DFT results

formula  space group  case  theory  remark  result  experiment
CsMg2Sn2As3  Pmmm  -  DFT-PBEsol  -  computed bandgap energy 0.00 eV  -
ZrVN₂  P3m1, No. 156  (0001) plane strained biaxially by +2%  DFT-PBEsol  -  electronic DOS in a window of about ±0.4 eV centered on the Fermi energy 0.639 states/eV per atom; mean in-plane normal stress in the tension-positive convention 6.568 GPa  -
Cs₂H₂SSe  P1̄, No. 2  P1̄ atomic arrangement with 0% mixed pairs  PET-OMAD-S (machine-learned potential)  doubtful: a label or description may not fit the structure that was computed  cell volume per atom 30.8 Å³/atom  -
CaBi2TiO6  R3  -  DFT-r2SCAN  -  ΔHf -2.34 eV atom⁻¹  -
BiTe  F-43m  -  DFT-r2SCAN  -  cell volume per atom 46.3 Å³/atom  BiTe (P-3m1): volume = 33.89 Å³/atom (diffraction)
VMo₂  I4/mmm, No. 139  -  WC  -  computed bandgap energy 0.00 eV  -
Si₃As₄  P4̄3m, No. 215  uniaxially strained by -1.5% along [111]  DFT-PBEsol  -  strain-induced change in total energy 1.892 meV atom⁻¹; σ_uniaxial (tensile > 0) -1.884 GPa  -
LuCuO₃  Pm3̄m, No. 221  fixed LaCuO₃ cell  DFT-r2SCAN  -  bulk modulus B 136 GPa  -
C14H10N2  P21/c  -  rVV10  -  computed minimum direct band gap 2.507 eV  -
KInAs  C2/m, No. 12  -  DFT-r2SCAN  doubtful  effective mass of electrons 0.19 m₀  -
platinum diselenide  Pa3̄, No. 205  -  DFT-HSE06  -  computed bandgap energy 0.00 eV  PtSe2 (1T, P-3m1): band gap = 0.62 eV (film, bilayer, scanning tunneling spectroscopy)
NaZnGa₂  Cmcm, No. 63  -  DFT-PBEsol  -  cell volume per atom 18.3 Å³/atom  -
Rh₃NiGa₂  P3̄m1, No. 164  uniaxially strained by -3% along [11̄00]  DFT-PBEsol  -  electronic DOS in a window of about ±0.2 eV centered on the Fermi energy 0.886 states/eV per atom; spin polarization near the Fermi level -24.30 %; largest single-site spin moment (m_max) 0.499 μB; strain-induced change in total energy 7.897 meV atom⁻¹; σ_uniaxial (tensile > 0) -6.925 GPa  -
Sn₃Zr₂SSe₉  P3m1, No. 156  -  rev-vdW-DF2  -  computed bandgap energy 0.21 eV  -
In₃N₂Sb  P31m, No. 157  uniaxially strained by -1% along [0001]  DFT-HSE06  -  computed bandgap energy 0.00 eV  -
HfTi3Se8  C2/m  at 2 GPa  vdW-DF2  -  electronic DOS in a window of about ±0.4 eV centered on the Fermi energy 0.293 states/eV per atom  -
cubic titanium disulfide  Fd3̄m, No. 227  uniaxially strained by -0.8% along [001]  DFT-PBEsol  -  cell volume per atom 18.5 Å³/atom  unstrained TiS2 (C2/m): volume = 39.12 Å³/atom (diffraction)
Rb₂ScSbTe₄  P2/m, No. 10  -  DFT-r2SCAN  -  θD from elastic constants 194.0 K  -
AgBi₂  P3̄m1, No. 164  fixed HgBi₂ cell  DFT-PBEsol  -  computed bandgap energy 0.00 eV  unstrained AgBi2 (phase not stated): band gap = 0 eV (a metal, no gap)
BaSrPdAg₃Ga₄  I2₁2₁2₁, No. 24  +4.5% strain along [001], no Poisson relaxation  DFT-r2SCAN  -  electronic DOS in a window of about ±0.4 eV centered on the Fermi energy 0.506 states/eV per atom; strain-induced change in total energy 9.004 meV atom⁻¹; σ_uniaxial (tensile > 0) 2.844 GPa  -
Zr₃C  P6₃22, No. 182  -  DFT-r2SCAN  -  cell volume per atom 19.1 Å³/atom  -
TaNbCo₂Si₄  P4̄m2, No. 115  fixed TaNbCo₂Al₄ cell  AM05  -  electronic DOS in a window of about ±0.2 eV centered on the Fermi energy 0.844 states/eV per atom  -
CsInMo₂O₈  P3̄m1, No. 164  +2.4% strain along [112̄0], no Poisson relaxation  DFT-r2SCAN  -  strain-induced change in total energy 2.411 meV atom⁻¹; σ_uniaxial (tensile > 0) 1.880 GPa  -
Hf₃Pt₂NiAl₃  P6̄2m, No. 189  uniaxially strained by +2.4% along [0001]  DFT-PBEsol  -  electronic DOS in a window of about ±0.2 eV centered on the Fermi energy 0.381 states/eV per atom; strain-induced change in total energy 2.815 meV atom⁻¹; σ_uniaxial (tensile > 0) 1.378 GPa  -
LiCrS2  C2/m  -  PET-OMat-S (machine-learned potential)  -  cell volume per atom 15.9 Å³/atom  LiCrS2 (P-3m1): volume = 15.57 Å³/atom (diffraction)
SnBi₂PbO₆  R3, No. 146  -  MACE-MPA-0 (machine-learned potential)  -  cell volume per atom 16.7 Å³/atom  -
FeCo₄Pt₆Cu  Pmm2, No. 25  -  SevenNet-l3i5 (machine-learned potential)  without LO-TO splitting  ω_max(Γ) 296 cm^-1  -
Ba₃Mg₆Pt₃Ag₂Au  Fmm2, No. 42  biaxially strained by +3% in the (010) plane, cell otherwise fixed  DFT-r2SCAN  -  strain-induced change in total energy 15.12 meV atom⁻¹; mean in-plane normal stress in the tension-positive convention 3.045 GPa  -
Nb4Ni3  P6/mmm  -  DFT-r2SCAN  -  electronic DOS in a window of about ±0.2 eV centered on the Fermi energy 0.964 states/eV per atom; polycrystalline shear modulus in the Voigt-Reuss-Hill approximation 109.8 GPa; Hill-averaged Young's modulus 279.7 GPa; single-crystal elastic constant C11 370.7 GPa; single-crystal elastic constant C12 124.5 GPa; single-crystal elastic constant C13 115.7 GPa  -
AgSe₂O₅  C2/c, No. 15  (001) plane strained biaxially by -1.5%  HSE06+D3(BJ)  -  computed bandgap energy 0.00 eV  -
CsIBr  C2/m, No. 12  C2/m atomic arrangement with 50% mixed pairs  MACE-MPA-0 (machine-learned potential)  -  E − E(Cm order, 100% unlike pairs) -35.94 meV atom⁻¹  -
CaInAlSe4  I-4  +1% biaxial strain in the (100) plane  DFT-r2SCAN  -  effective mass of electrons 0.33 m₀  -